DFT results

Within TASK, a (100)-oriented surface of HfTaN (space group P4/nmm) (8.2 Å thick film) is found to have a WF of 2.82 eV.

Within r2SCAN+D3(BJ)-ATM, a (100)-oriented surface of Mg4PtCu (space group I422) (12.8 Å thick film) is found to have a WF of 3.43 eV.

Within MS-B86bl, a (10-10)-oriented surface of Zr6Al2P (space group P-62m) (6.5 Å thick film) is found to have a WF of 3.58 eV.

The (110) surface of MnRuIrGe (space group F-43m) (4.2 Å film) was studied in PBEsol+SOC, where its WF equals 4.68 eV.

Within r2SCAN+SOC, a (010)-oriented surface of Ba3CaMg (space group Cmcm) (12.1 Å thick film) is found to have a WF of 2.36 eV.

Within PBEsol, a (001)-oriented surface of Y2Al3Si2 (space group C2/m) (19.3 Å thick film) is found to have a WF of 3.82 eV.

Within SOGGA, a (100)-oriented surface of Hf5RhSb2 (space group I4/mcm) (10.9 Å thick film) is found to have a WF of 4.11 eV.

Within HISS, a (111)-oriented film of vanadium metal (V) (thickness of about 8 Å, with substitution of the outermost V by W) is found to have a WF of 4.08 eV.

A (100)-oriented surface of Sc3SnO (space group P4/mbm) (6.2 Å thick film) was studied in optB86b-vdW, where its WF equals 2.89 eV.

Within LDA, a (001)-oriented film of AlSn4 (thickness of about 13 Å, with substitution of the outermost Sn by Pb) is found to have a WF of 3.94 eV.

Within vdW-DF-C09, a (010)-oriented surface of Ca2NiC2 (space group P-3m1) (6.6 Å thick film) is found to have a WF of 2.20 eV.

Within HSE06, a (110)-oriented surface of TaCo2Al (space group Fm-3m) (6.2 Å thick film) (remark: doubtful) is found to have a WF of 4.61 eV.

A nanosheet of tantalum(IV) selenide (TaSe2) (space group R-3m) (4-layer stack) was studied in r2SCAN+rVV10, where its WF equals 4.81 eV. In experiments on TaSe2 (P63/mmc), the work function is 5.5 eV (film, 4 layers, in-situ ultraviolet photoemission).

A neutral Mo-on-S antisite defect (Mo_S) (next to 2 Mo and 1 Ti) in a sheet of TiMoReS6 (periodic cell with 27 atoms) was studied in r2SCAN (remark: doubtful), where its WF equals 5.03 eV.

Within PBEsol, the (110) surface of MnFeNiGa (space group F-43m) (4.0 Å film) is found to have a WF of 4.42 eV.

Within PBEsol, a (100)-oriented film of Mg3Si2 (thickness of about 8 Å, with substitution of the outermost Mg by In) is found to have a WF of 3.88 eV.

A (010)-oriented surface of Y4CuIn (space group P21/m) (13.9 Å thick film) was studied in PBEsol, where its WF equals 2.78 eV.

Within PBEsol, a (100)-oriented surface of HfMn2P2 (space group I4/mmm) (5.7 Å thick film) is found to have a WF of 4.53 eV.

A (101)-oriented film of Pt3Ga (thickness of about 9 Å, with substitution of the outermost Pt by Co) was studied in HSE06, where its WF equals 4.82 eV.

The (001) surface of CaPd4P2 (space group P42/mnm) (3.7 Å film) was studied in PBEsol, where its WF equals 4.03 eV.

The (101) surface of NbV4Mn5 (space group P4/mmm) (8.5 Å film) was studied in PBEsol, where its WF equals 4.05 eV.

A (100) film of WB (about 10 Å thick, with Fe for the outermost W) was studied in PBEsol, where its WF equals 4.63 eV.

Within r2SCAN, a (110)-oriented surface of Ti2MoPd (space group Fm-3m) (4.4 Å thick film) is found to have a WF of 4.28 eV.

A (110)-oriented surface of ordered Ag2Te0.5Se2.5 (space group I4/m) (12.3 Å thick film) was studied in optB88-vdW, where its WF equals 4.96 eV.

Within LDA, a (110)-oriented surface of BaPt2Sb2 (space group C2/m) (4.8 Å thick film) is found to have a WF of 3.12 eV.

The (001) surface of Ta2Nb2Ru (space group I4/mmm) (16.3 Å film) was studied in HISS, where its WF equals 4.22 eV.

The (11-20) surface of Mg6Pd2Cu (space group P-3m1) (4.6 Å film) was studied in r2SCAN+SOC, where its WF equals 3.45 eV.

Within HSE12s, a (100)-oriented film of AgIn (ca. 13 Å thick, in the ordered crystal's own setting) is found to have a WF of 3.97 eV.

A (001)-oriented surface of Sc3Te2Se2 (space group C2/m) (13.6 Å thick film) was studied in r2SCAN, where its WF equals 4.34 eV.

A (010)-oriented surface of Zr2Ti3Ge4 (space group P21/c) (10.3 Å thick film) was studied in r2SCAN, where its WF equals 3.31 eV.

Within optB88-vdW, a (010)-oriented film of LaNi2Zn5 (ca. 7 Å thick, in the ordered crystal's own setting) is found to have a WF of 4.02 eV.

The (100) surface of Ta4Co5 (space group I4/mmm) (12.0 Å film) was studied in r2SCAN, where its WF equals 3.96 eV.